{"compound": "YCuOS", "space_group": "Pmm2", "system": "under an applied pressure of 10 GPa", "method": "MACE-MPA-0 (machine-learned potential)", "mean atomic volume [A^3/atom]": 15.6}
{"compound": "CaCu5-type SrCu5", "space_group": "P6/mmm", "method": "LDA", "mean atomic volume [A^3/atom]": 14.8, "lab value": "volume 16.21 Å³/atom (diffraction)"}
{"compound": "SrTaP2Cl", "space_group": "Ima2", "method": "PBE", "density of states N(E) averaged over approximately EF ± 0.2 eV [states/eV per atom]": 0.183}
{"compound": "Ba2OI2", "space_group": "Ibam", "system": "-2.25% biaxial strain in the (001) plane, other dimensions held", "method": "PBE", "calculated Eg [eV]": 3.00}
{"compound": "Zn2FeBiO6", "space_group": "Cmc21", "method": "PBE+U", "cell parameter a [Å]": 8.464, "unit-cell edge length b [Å]": 10.47, "lattice constant c [Å]": 5.389}
{"compound": "Y4BiAsO4", "space_group": "C2/m", "system": "ε = -4.5% along [010], all other strain components zero", "method": "MACE-MPA-0 (machine-learned potential)", "total energy per atom referenced to zero strain [meV atom⁻¹]": 17.31, "uniaxial stress (tension positive) [GPa]": -6.402}
{"compound": "InGa3AlP5", "space_group": "R3m", "system": "(0001) in-plane biaxial strain of +2.25%", "method": "PBEsol", "mean atomic volume [A^3/atom]": 21.9}
{"compound": "CuAlC2O6", "space_group": "R-3", "system": "(0001) in-plane biaxial strain of -0.75%", "method": "MACE-MPA-0 (machine-learned potential)", "mean atomic volume [A^3/atom]": 9.7}
{"compound": "AlB2-type tantalum diboride", "method": "rSCAN", "density of states N(E) averaged over approximately EF ± 0.2 eV [states/eV per atom]": 0.323, "mean Fermi velocity ⟨vF⟩ [10⁵ m/s]": 9.042}
{"compound": "AlGa3O6", "space_group": "Cm", "method": "HSE06@PBE", "calculated smallest direct gap [eV]": 4.646, "lab value": "Al0.5Ga1.5O3 (alloy, monoclinic beta, C2/m): band gap 5.15 eV (film, XPS energy loss onset)"}
{"compound": "ZrTi3O8", "space_group": "Cm", "system": "+2% strain applied along the [100] axis", "method": "rigid-ion Morse (force field)", "mean atomic volume [A^3/atom]": 12.3}
{"compound": "FeNiTe2", "space_group": "P-3m1", "system": "-3% biaxial strain in the (10-10) plane", "method": "LDA", "calculated Eg [eV]": 0.00}
{"compound": "YMn6Sn4Ge2", "space_group": "P6/mmm", "method": "PBEsol", "net magnetic moment μ [μB per atom]": 0.95, "lab value": "saturation moment per atom 0.9846 μB (hexagonal, Ge on 2c, single crystal, 1.8 K, DC magnetization)"}
{"compound": "Pb2CoHgO4", "space_group": "P4/mmm", "method": "r2SCAN", "density of states N(E) averaged over approximately EF ± 0.2 eV [states/eV per atom]": 0.434, "spin polarization ratio near the Fermi energy [%]": -68.51, "largest atomic spin magnetic moment [μB]": 1.487}
{"compound": "BaPbZr2O6", "space_group": "Pmm2", "system": "(001) in-plane biaxial strain of +1.5%", "method": "rSCAN", "remark": "doubtful", "CBM effective mass [m_0]": 0.72}
{"compound": "HfTi3Si4", "space_group": "Pm", "system": "+2.4% biaxial strain parallel to (001), zero out-of-plane strain", "method": "PBE", "average nearest-neighbour interatomic distance [Å]": 2.559, "shortest Si–X distance (X in the first shell) [Å]": 2.461, "distance from Si to its farthest first-shell neighbor [Å]": 2.884}
{"compound": "CoPdGe2", "space_group": "P21", "method": "LDA", "formation energy per atom [eV atom⁻¹]": -0.24}
{"compound": "Si3Ge5", "space_group": "Pmm2", "method": "Tersoff (force field)", "mean atomic volume [A^3/atom]": 21.6}
{"compound": "Na2Sb2TeSe3", "space_group": "Pm", "method": "HSE06@PBE", "calculated smallest direct gap [eV]": 1.504}
{"compound": "NbTiSiGe", "space_group": "Pmmm", "system": "under an applied pressure of 10 GPa", "method": "PBE", "density of states N(E) averaged over approximately EF ± 0.2 eV [states/eV per atom]": 0.580, "mean Fermi velocity ⟨vF⟩ [10⁵ m/s]": 4.727}
{"compound": "CSi3", "space_group": "P3m1", "system": "+1% biaxial strain parallel to (0001), zero out-of-plane strain", "method": "LDA", "density of states N(E) averaged over approximately EF ± 0.2 eV [states/eV per atom]": 0.166}
{"compound": "gallium(III) nitride", "system": "(11-20) in-plane biaxial strain of +3%", "method": "Stillinger-Weber (force field)", "total energy per atom referenced to zero strain [meV atom⁻¹]": 24.41, "mean in-plane normal stress in the tension-positive convention [GPa]": 11.11}
{"compound": "monoclinic zinc diphosphide", "method": "HSE06", "calculated Eg [eV]": 1.51, "lab value": "band gap 1.6 eV (a direct gap, at an unstated temperature, from exciton absorption spectra)"}
{"compound": "BSbO4", "space_group": "I41/amd", "method": "WC", "calculated Eg [eV]": 1.51}